{"compound": "tungsten disulfide", "space_group": "P-6m2", "system": "at 0.5 gigapascals", "expt.": "WS2 (R3m) at ambient pressure: volume = 17.74 Å³/atom (diffraction)", "method": "rev-vdW-DF2", "volume [Å³/atom]": 18.3}
{"compound": "La3S4", "space_group": "R-3m", "expt.": "La3S4 (I-43d): volume = 23.52 Å³/atom (diffraction)", "method": "optPBE-vdW", "volume [Å³/atom]": 29.0}
{"compound": "Ta2Co3Ag2", "space_group": "R3m", "method": "EAM (force field)", "volume [Å³/atom]": 14.7}
{"compound": "C5H3I2N", "space_group": "Fmm2", "system": "-0.75% uniaxial strain parallel to [100]", "expt.": "unstrained C5H3I2N (Fmm2): volume = 16.30 Å³/atom (148 K, diffraction)", "method": "PET-OMat-S+D3(BJ) (machine-learned potential)", "volume [Å³/atom]": 15.7}
{"compound": "Sc6Ru4CuAu", "space_group": "I4/mmm", "method": "MACE-MPA-0 (machine-learned potential)", "volume [Å³/atom]": 17.3}
{"compound": "CoPtF6", "space_group": "P-31c", "expt.": "CoPtF6 (R-3): volume = 12.46 Å³/atom (diffraction)", "method": "r²SCAN", "volume [Å³/atom]": 11.9}
{"compound": "CdMgZn3O5", "space_group": "P1", "system": "-1.2% uniaxial strain along [010]", "method": "HSE", "volume [Å³/atom]": 12.7}
{"compound": "Nb2Ir2GaBi", "space_group": "I-42d", "method": "GGA-PBEsol", "volume [Å³/atom]": 19.2}
{"compound": "InGa6As6Sb", "space_group": "R3m", "method": "SOGGA", "volume [Å³/atom]": 24.0}
{"compound": "Sc2TiVO6", "space_group": "R3", "method": "r2SCAN+rVV10", "remark": "not the ground state", "volume [Å³/atom]": 10.9}
{"compound": "Ba2IrO4", "space_group": "I4/mmm", "system": "under biaxial strain of +2% in the (001) plane", "method": "GGA-PBEsol", "volume [Å³/atom]": 15.4}
{"compound": "CsRbCu2H4", "space_group": "F-43m", "method": "GGA-PBEsol", "volume [Å³/atom]": 15.0}
{"compound": "Co4Ga3Al", "space_group": "R-3m", "system": "at 6 GPa", "method": "PET-MAD-S 1.6 (machine-learned potential)", "volume [Å³/atom]": 11.0}
{"compound": "Mg5PbSSe5", "space_group": "R3", "method": "HSE", "volume [Å³/atom]": 27.3}
{"compound": "HfZrS2Se2", "space_group": "Pm", "method": "rVV10", "volume [Å³/atom]": 24.4}
{"compound": "NaPbHfNbO6", "space_group": "F-43m", "method": "r²SCAN", "volume [Å³/atom]": 13.2}
{"compound": "ZnWO4", "space_group": "I41/a", "expt.": "ZnWO4 (P2/c): volume = 11.03 Å³/atom (diffraction)", "method": "HSE", "volume [Å³/atom]": 11.6}
{"compound": "Pt5IrGe3", "space_group": "Amm2", "method": "r²SCAN", "volume [Å³/atom]": 15.4}
{"compound": "Cu2ZnSi2", "space_group": "C2/m", "system": "under biaxial strain of -1% in the (001) plane", "method": "GGA-PBEsol", "volume [Å³/atom]": 14.3}
{"compound": "SrZnF4", "space_group": "I41/a", "system": "+1.5% biaxial strain in the (100) plane", "expt.": "unstrained SrZnF4 (I41/a): volume = 14.42 Å³/atom (diffraction)", "method": "GGA-PBEsol", "volume [Å³/atom]": 14.5}
{"compound": "MnP-type MoAs", "space_group": "Pnma", "method": "r²SCAN", "volume [Å³/atom]": 16.3}
{"compound": "Pt4Cu3", "space_group": "I4/mmm", "method": "optPBE-vdW", "volume [Å³/atom]": 14.3}
{"compound": "SrCuO6I", "space_group": "P-31c", "system": "-3% biaxial strain in the (0001) plane", "method": "GGA-PBEsol", "volume [Å³/atom]": 13.2}
{"compound": "MoIrCu4", "space_group": "F-43m", "method": "AM05", "volume [Å³/atom]": 12.1}